DFT results

## Hg2Be2S3Te (space group P4mm, no. 99)
r2SCAN-L results
DOS near E_F (about ±0.2 eV): 0.321 states/eV per atom

## Ti3Cu4 (space group I4/mmm, no. 139), biaxially strained by +2.4% in the (001) plane
r²SCAN results
DOS near E_F (about ±0.2 eV): 0.387 states/eV per atom
spin polarisation of the electronic states near the Fermi level: -10.42 %
maximum atom-resolved spin moment: 0.383 μ_B
strain energy per atom: 10.53 meV atom⁻¹
avg. in-plane stress (+ = tension): 5.230 GPa
measured: unstrained Ti3Cu4 (I4/mmm): ordered moment 0.17 μB (single crystal, for Ti, 5 K, single-crystal neutron diffraction)

## SrNiCuSi (space group R3m, no. 160)
r²SCAN results
DOS near E_F (about ±0.2 eV): 0.424 states/eV per atom
⟨v_F⟩: 5.858 10⁵ m/s

## ZrAu3 (space group Pmmn, no. 59), biaxially strained by +1.5% in the (010) plane
HSE06 results
DOS near E_F (about ±0.2 eV): 0.402 states/eV per atom
strain energy per atom: 5.081 meV atom⁻¹
avg. in-plane stress (+ = tension): 3.019 GPa

## RuB (ruthenium monoboride) (space group Immm, no. 71)
LDA results
DOS near E_F (about ±0.2 eV): 0.310 states/eV per atom
⟨v_F⟩: 6.161 10⁵ m/s

## TiW5Al2 (space group P-4m2, no. 115)
SCAN results
DOS near E_F (about ±0.2 eV): 0.438 states/eV per atom

## RhCo3Ag3Au (space group P-4m2, no. 115)
WC results
DOS near E_F (about ±0.2 eV): 1.128 states/eV per atom
spin polarisation of the electronic states near the Fermi level: -68.61 %
maximum atom-resolved spin moment: 1.824 μ_B

## LaPtAlGe (space group Cmcm, no. 63), uniaxial strain ε = +2% along [010]
PBEsol results
DOS near E_F (about ±0.2 eV): 0.621 states/eV per atom
strain energy per atom: 2.090 meV atom⁻¹
longitudinal stress in uniaxial tension (+) or compression (−): 1.605 GPa

## Hf4Ir3Au (space group Pm, no. 6)
PBEsol results
DOS near E_F (about ±0.2 eV): 0.625 states/eV per atom

## TiNb2Ru4Al (space group R-3m, no. 166), biaxially strained by +2% in the (0001) plane
PBEsol results
DOS near E_F (about ±0.2 eV): 0.486 states/eV per atom
strain energy per atom: 14.29 meV atom⁻¹
avg. in-plane stress (+ = tension): 7.547 GPa

## YAg2Ga2 (space group I4/mmm, no. 139), with the lattice vectors of YAg2Al2
HSE06 results
DOS near E_F (about ±0.2 eV): 0.355 states/eV per atom

## PdNiSn4 (space group P4/mmm, no. 123), uniaxial strain ε = +1.5% along [001]
r²SCAN results
DOS near E_F (about ±0.2 eV): 0.388 states/eV per atom
strain energy per atom: 1.424 meV atom⁻¹
longitudinal stress in uniaxial tension (+) or compression (−): 1.498 GPa

## NiAl7 (space group I4/mmm, no. 139)
r²SCAN results
remark: doubtful
DOS near E_F (about ±0.2 eV): 0.302 states/eV per atom

## bcc silver, external pressure of 2.5 GPa
AM05 results
DOS near E_F (about ±0.2 eV): 0.273 states/eV per atom
⟨v_F⟩: 14.03 10⁵ m/s

## Fe2InS2 (space group I4/mmm, no. 139)
LDA (VWN) results
DOS near E_F (about ±0.2 eV): 0.336 states/eV per atom

## hcp Al (space group P63/mmc)
TPSS results
DOS near E_F (about ±0.2 eV): 0.409 states/eV per atom
⟨v_F⟩: 14.92 10⁵ m/s
relative total energy (Pm-3n phase taken as zero): -50.83 meV atom⁻¹

## Al4N2PSb (space group Cm), on the lattice of Ga4N2PSb
r2SCAN+rVV10 results
DOS near E_F (about ±0.2 eV): 0.220 states/eV per atom

## B11 TiAu, biaxially strained by +2% in the (001) plane
HSE06 results
DOS near E_F (about ±0.2 eV): 0.412 states/eV per atom
⟨v_F⟩: 5.559 10⁵ m/s

## Ir3Pd5 (space group P4/mmm)
r2SCAN-L results
DOS near E_F (about ±0.2 eV): 1.657 states/eV per atom

## Cd2Sn2Se3Te (space group P4mm, no. 99)
LDA results
DOS near E_F (about ±0.2 eV): 0.167 states/eV per atom

## MoCoIrGe (space group F-43m, no. 216)
PBEsol+SOC results
DOS near E_F (about ±0.2 eV): 0.747 states/eV per atom

## Hf6CuTe2 (space group P-62m, no. 189)
r2SCAN+SOC results
DOS near E_F (about ±0.2 eV): 0.439 states/eV per atom

## Nb5CN4 (space group R-3m, no. 166)
vdW-DF3-opt2 results
DOS near E_F (about ±0.2 eV): 0.437 states/eV per atom

## Mg2CoSn (space group P63/mmc, no. 194)
WC results
DOS near E_F (about ±0.2 eV): 0.583 states/eV per atom

## NiAl3 (nickel trialuminide) (space group P63/mmc, no. 194)
PBEsol results
DOS near E_F (about ±0.2 eV): 0.502 states/eV per atom

## LuTiZr6 (space group P-6m2)
HSE06 results
DOS near E_F (about ±0.2 eV): 0.482 states/eV per atom

## NiAs-type niobium monosulfide, -2.25% [11-20] uniaxial strain, lateral dimensions fixed
HSE06 results
DOS near E_F (about ±0.2 eV): 0.538 states/eV per atom
⟨v_F⟩: 6.584 10⁵ m/s
strain energy per atom: 6.661 meV atom⁻¹
longitudinal stress in uniaxial tension (+) or compression (−): -6.476 GPa

## La3Pt2Ge2 (space group Immm, no. 71)
PBEsol results
DOS near E_F (about ±0.2 eV): 0.826 states/eV per atom

## CdSn2S3 (space group I4/mmm, no. 139)
HSE06 results
DOS near E_F (about ±0.2 eV): 0.024 states/eV per atom

## TaW3C2N2 (space group Cm, no. 8), +1.6% [001] uniaxial strain, lateral dimensions fixed
PBEsol results
DOS near E_F (about ±0.2 eV): 0.230 states/eV per atom
strain energy per atom: 5.938 meV atom⁻¹
longitudinal stress in uniaxial tension (+) or compression (−): 11.46 GPa

## YTi2Ir2 (space group I4/mmm, no. 139)
HSE06 results
DOS near E_F (about ±0.2 eV): 0.789 states/eV per atom

## Nb2CoIr (space group Pmn21, no. 31), (010) in-plane biaxial strain of -4.5%, no out-of-plane cell relaxation
PBEsol results
DOS near E_F (about ±0.2 eV): 0.584 states/eV per atom
strain energy per atom: 125.5 meV atom⁻¹
avg. in-plane stress (+ = tension): -32.57 GPa